crystal & space group & case & theory & remark & calculated E$_g$ [eV] & experiment \\
\hline
SrTiNiAs$_2$ & I-4m2, tetragonal & - & HSEsol & doubtful & 0.46 & - \\
YFe$_2$Ge$_2$ & I4/mmm, tetragonal & - & HISS & - & 0.00 & band gap 0 eV (a metal, no gap) \\
Rb$_2$NiH$_4$ & - & (100) film, ~9 Å thick, indexed on the ordered crystal's axes, outermost H replaced by Cl & HSE & - & 2.80 & - \\
Rh6SnPb & Cmmm & - & r²SCAN & - & 0.00 & - \\
AuCuF$_6$ & P2$_1$/c, monoclinic & (010) facet, thickness t = 5.5 Å & GGA-PBEsol & - & 0.18 & - \\
CrRh$_4$ & I4/m, tetragonal & - & PBEsol+DMFT & - & 0.00 & - \\
CsCl-type YAl & - & (110) facet, thickness t = 7.6 Å & HSEsol & - & 0.00 & - \\
Tl$_3$Ga$_3$Se$_4$Te$_2$ & Cm, monoclinic & - & r2SCAN+D3(BJ) & doubtful: the gap is so narrow that the bands may be crossed or inverted & 0.03 & - \\
MgPtAs & F-43m, cubic & - & HSE & - & 0.00 & - \\
Pd$_4$AuIn & C2/m, monoclinic & (100) facet, thickness t = 12.6 Å & LDA & - & 0.00 & - \\
BaSrSi & F-43m, cubic & - & HSE & - & 0.58 & - \\
Hf$_2$RuGe$_2$ & P4/mbm, tetragonal & (100) facet, thickness t = 6.4 Å & HSE & - & 0.00 & - \\